compound  space group  system  observed  theory  remark  calculated band gap [eV]
indium monotelluride (InTe)  I4/mcm  -  band gap = 0.22 eV (polycrystal, optical absorption)  revTPSS  -  0.00
(111)-oriented fcc tin surface  -  8.4 Å thick  bulk Sn (α): band gap = 0.0 eV (300 K, direct)  DFT-PBEsol  -  0.00
(11-20)-oriented Zn5S4Se surface  R3m  3.8 Å thick  -  optB88-vdW  -  2.81
indium monosulfide (InS)  P6_3/mmc  -  InS (Pnnm): band gap = 1.9 eV (single crystal, 300 K, optical measurements)  DFT (LDA)  -  0.57
Al3BP4  P-43m  -  -  HSE06@PBE  -  1.81
HfZrSe4  I-4m2  -  -  hybrid DFT (HSE06)  doubtful: the step to a band edge, which was taken from another method's bands, may not hold here  0.48
GaAl2B5N8  Pm  -  -  PBE0  -  6.13
(110)-oriented GaSnTe2 surface  P4/mmm  6.1 Å thick  -  rev-vdW-DF2  -  0.00
SnBiSbTe4  R3m  isolated sheet, 1 ML  -  hybrid DFT (HSE06)  -  0.91
hafnium dioxide (HfO2)  P4_2/nmc  (100) surface, 3.6 Å thick  bulk HfO2 (monoclinic, P21/c): band gap = 6.0 eV (approximate)  HSE06@PBE  -  5.59
Li2Ag2Cl3Br  R3m  (11-20) surface, 5.7 Å film  -  DFT-PBEsol  -  2.52
SbAs4P3  R3m  -  -  DFT-PBE  -  0.00
gallium(II) sulfide (GaS)  P-6m2  -  GaS (P63/mmc): band gap = 2.5 eV  r2SCAN+D3(BJ)  -  1.95
WMoO6  Amm2  -  -  LAK  -  0.56
Bi3SbTe6  Cm  sheet, 1 layer  -  PBE0@PBE  -  1.96
(001)-oriented perovskite magnesium metagermanate surface  -  7.4 Å thick  bulk MgGeO3 (Pbca): optical gap = 5.68 eV (polycrystal, 295 K, diffuse reflectance)  DFT (LDA)  -  1.67
(110)-oriented c-boron phosphide surface  -  8.0 Å thick  bulk BP (F-43m): band gap = 2.0 eV (300 K)  hybrid DFT (HSE06)  -  1.40
MgCdTe2  R3m  -  -  hybrid DFT (HSE06)  -  2.21
tin(IV) sulfide (SnS2)  Fd-3m  -  SnS2 (hexagonal, P-3m1): band gap = 2.3 eV  DFT-PBE  -  1.20
SnGeSi4  Imm2  -  -  HSE06@PBE  -  0.84
aluminum (Al)  -  (001) thin film, ≈10-Å-thick layer  -  DFT-PBEsol  -  0.00
magnesium metasilicate (MgSiO3)  C2/m  (001) surface, 22.2 Å thick  bulk MgSiO3 (enstatite, Pbca): band gap = 8.8 eV (300 K, normal-incidence specular reflectance)  PBE+D3(BJ)  -  2.55
zirconium titanate (ZrTiO4)  P2/c  (001) surface, 5.2 Å thick  bulk ZrTiO4 (alloy, Pbcn): band gap = 3.65 eV (diffuse reflectance at room temperature)  DFT-PBE  -  3.00
beta-Si3N4  P63/m  (0001) surface, 5.9 Å film  bulk Si3N4 (amorphous): band gap = 5.0 eV (stoichiometric)  HSE06@PBE  -  3.63